Calculated properties

Compound	Space group	System	Theory	Result	experimental value
rutile germanium dioxide	P4₂/mnm	(101) slab, 4.8 Å thick layer	HSE06@PBE	calculated band gap 5.36 eV	bulk GeO2 (rutile, P42/mnm): band gap = 4.68 eV (10 K, optical absorption)
monoclinic In₅P₃As₂	Cm	germanium substitutional on arsenic (site 2 of 2), on 1 of 6 sublattice sites	PBE	substitution energy 1.27 eV	-